Computed values

crystal; space group; system; measured; theory; remark; volume per atom [Å³/atom]
chalcopyrite As2CdSi; I-42d, #122; -; -; GGA-PBEsol; -; 23.8
Co16FeMo; C2/m, #12; -; -; r²SCAN; -; 11.1
Ca2AlGaN2; Pmma; -; -; GGA-PBEsol; -; 15.6
InNi4Zr; F-43m, #216; -; -; GGA-PBEsol; -; 13.3
C3In2P6; Cmmm, #65; -; -; SevenNet-0 (machine-learned potential); doubtful: it relaxed to a cell whose proportions differ from the given one's by over 8%; 25.4
Al2LuMg3N3O3; C2/m, #12; -; -; r²SCAN+D3(BJ); -; 9.7
AlIn4NSb4; R3m, #160; -; -; GGA-PBEsol; -; 29.6
LuNiZn4; F-43m, #216; -; -; GGA-PBEsol; -; 14.8
Al8As3Sb5; R3m, #160; R3m ordering, 38% unlike pairs; -; MACE-MPA-0 (machine-learned potential); -; 27.3
Ba3Mg2Cu2As4; P-3m1; -; -; r²SCAN; -; 25.9
In2GaSe2S; P3m1; at 0.5 GPa; -; r²SCAN+D3(BJ); -; 26.3
H6NaPrRu; P4/nmm, #129; -; -; PET-OMat-S (machine-learned potential); -; 11.4
H2KO3PS; Cm, #8; -; volume 14.40 Å³/atom (293 K, diffraction); GGA-PBEsol; -; 14.1
Au4Pd3; Immm, #71; -; -; GGA-PBEsol; -; 15.9
GeNiPd; P4/nmm, #129; -; -; vdW-DF2; -; 15.3
LiO3Sb; R-3c, #167; -; LiO3Sb (Pnna): volume 10.78 Å³/atom (diffraction); HSE; -; 10.3